monoclinic Tb2O3: calculated and measured properties

Bulk modulus. Measurements give 133 GPa (powder, synchrotron XRD). Calculations give 157 GPa with r2SCAN.

Density. Experiment gives 8.561 g/cm³ (monoclinic). Calculations give 8.7 g/cm³ with r2SCAN.

Volume. Experiment gives 14.19 Å³/atom (diffraction). Calculations give 13.96 Å³/atom with r2SCAN.